At the HSE06@PBE level, a sheet of GeSiP2 in Cm (3 layers) shows a computed band gap of 1.0 eV.
At the AM05 level, orthorhombic TiNbO4 in Imm2 shows an energy of formation of -2.8 eV per atom.
At the WC level, the monoclinic InSn(010) surface in C2/m (10.2 Å slab) shows a work function of 3.9 eV.
At the DFT (PBE) level, triclinic ZrHf2TiO8 in P-1 shows a volume of 12 Å³ per atom.
At the DFT (PBE) level, orthorhombic GeSiO4 in C222_1 shows a mean electron mass of 0.54 electron masses.
In experiments on La2O3 (Ia-3), the volume is 18.62 Å³/atom (diffraction). At the DFT (r2SCAN) level, hexagonal La2O3 in P-3m1 shows a volume of 16 Å³ per atom.
According to DFT (PBEsol), a Bi dopant on a Pb site (site 2 of 2) in tetragonal Pb4SnS5 in I4/mmm (Bi doping level: 25%) has a lattice constant a of 4.164 Å, a lattice constant c of 29.13 Å, a mean distance from the doped site to its 6 nearest neighbours of 2.914 Å and a change in volume per atom of -0.089 %.
At the PET-OMAD-S+D3(BJ) (machine-learned potential) level, a neutral vacant Hg site (site 5 of 6) in trigonal Hg6S3Se2Te in P3m1 (supercell size: 36 atoms, reference: pure elements) shows a defect formation energy of 2.2 eV.
According to DFT (PBE), the (010) surface of CoCuSi2 in Pmn21 (5.2 Å film) has a density of states within about 0.2 eV of the Fermi level of 0.746 states/eV per atom.
As measured, CdCl2 (R-3m) has a volume of 24.94 Å³/atom (diffraction). At the PET-OMat-S+D3(BJ) (machine-learned potential) level, CdCl2 in R-3m shows a volume of 25 Å³ per atom.
According to MACE-MPA-0 (machine-learned potential), the rhombohedral MoSiC2(11-20) surface in R3m (6.2 Å slab) has a surface energy of 2.0 J/m².
At the DFT (PBEsol) level, a Cl dopant on a Te site in rhombohedral Sn2S3Te in R-3m (1-in-4 replacement) shows a lattice constant a of 7.661 Å, a lattice constant c of 17.75 Å, a mean distance from the doped site to its 3 nearest neighbours of 2.809 Å and a change in volume per atom of -1.665 %.
At the PET-MAD-S 1.6 (machine-learned potential) level, the hexagonal V2WC3(10-10) surface in P-62c (4.3 Å slab) shows a surface energy of 3.6 J/m².
As measured, CdGeP2 (chalcopyrite, I-42d) has an electron affinity of 3.98 eV. At the DFT (r2SCAN) level, the cadmium germanium phosphide chalcopyrite(110) surface (10.1 Å slab) shows an electron affinity of 4.5 eV.
According to DFT (PBE), rhombohedral CdHgS2 in R3m (remark: doubtful) has an energy of formation of -0.4 eV per atom.
At the DFT (PBEsol) level, the neutral Li interstitial in rhombohedral In3GaN4 in R3m (calculated in a cell of 32 atoms) shows a largest shift of a host atom of 0.111 Å.